Calculated properties

Formula & Space group & Case & experiment & Theory & Remark & Result \\
\hline
GaB₂N₃ & No. 44 & (001) plane strained biaxially by +1.6%, remaining dimensions unchanged & - & DFT (PBEsol) & - & frequency of the lowest Γ-point optical mode (negative values denote imaginary frequencies) 278.6 1/cm; average high-frequency dielectric constant 5.281; orientationally averaged refractive index in the long-wavelength limit 2.298 \\
ordered Hf₀.₅Zr₀.₅NiAl & No. 38 & - & - & PET-OMat-S (machine-learned potential) & - & cell volume per atom 15.8 Å³ per atom \\
Ge2As2Te5 & P-3m1 & - & - & DFT (LDA) & - & harmonic mean of the directional hole effective masses 0.123 m_e \\
PbZrO₂Se & No. 123 & at 10 GPa & - & DFT (r2SCAN) & doubtful: the cell may not be fully relaxed & computed electronic band gap 1.20 eV \\
Rb₂AgTaS₄ & No. 70 & - & a = 5.953, b = 13.56, c = 23.5 Å (diffraction, on the paper's own axes) & DFT (r2SCAN) & - & theoretical density 4.037 g/cm³; mean nearest-neighbour distance 2.618 Å; a-axis lattice constant 5.960 Å; b-axis lattice constant 13.70 Å; c lattice constant 23.69 Å; average nearest-neighbor distance at the 8-coordinate Rb site 3.600 Å \\
3R-MoSe₂ & - & biaxial ε∥ = +1.5%, (0001) plane & unstrained MoSe2 (3R, R3m): a = 3.292, c = 19.392 Å; unstrained MoSe2 (hexagonal, P63/mmc): density = 6.9 g/cm³ (298 K) & PBE+D3(BJ) & - & a-axis lattice constant 3.333 Å; c lattice constant 18.81 Å; theoretical density 6.990 g/cm³; mean nearest-neighbour distance 2.538 Å; smallest first-neighbour distance of selenium 2.537 Å; largest Se–ligand distance in the first coordination shell 2.539 Å \\
Ge5SiN8 & Pm & +2.4% shear strain between [010] and [001] & - & WC & - & computed smallest valence-to-conduction band gap at the same k-point 2.236 eV \\
ZrSe₂ & No. 164 & - & smallest direct gap = 1.61 eV & HSE06+SOC & - & computed smallest valence-to-conduction band gap at the same k-point 1.498 eV \\
ordered Sn₀.₁₂₅Si₀.₃₇₅Ge₀.₅ & No. 121 & shear strain of +3.6% between the [001] and [110] directions & - & DFT (PBE) & doubtful: the gap is so narrow that the bands may be crossed or inverted & computed electronic band gap 0.12 eV \\
FeCo2 & P-6m2 & +2.4% biaxial strain in the (0001) plane & - & EAM (force field) & - & elastic strain energy 11.45 meV per atom; average in-plane stress (tensile positive) 6.410 GPa \\
WCr₇N₈ & No. 156 & - & - & DFT (PBE) & doubtful: it includes the strain energy of another functional's geometry & formation energy -0.51 eV per atom \\
ordered W₀.₇₅Mo₀.₂₅ & No. 10 & [100] axis strained uniaxially by -1.5% & - & DFT (PBE) & - & near-Fermi-level density of states (DOS, window half-width ≈ 0.2 eV) 0.497 states/eV per atom \\
MgZn5O6 & C222 & -3% uniaxial strain along [001] & - & SevenNet-0 (machine-learned potential) & - & cell volume per atom 12.3 Å³ per atom \\
Cs2PdI6 & Fm-3m & - & - & DFT (PBEsol) & - & formation energy -1.03 eV per atom \\
Rb2ThF6 & P-62m & on the lattice of K2ThF6 & - & DFT (r2SCAN) & without LO-TO splitting & maximum zone-center phonon frequency (no LO-TO splitting) 471 1/cm \\
PbBi₂Te₄ & - & isolated sheet & - & hybrid DFT (HSE06) & - & ionization energy 5.84 eV \\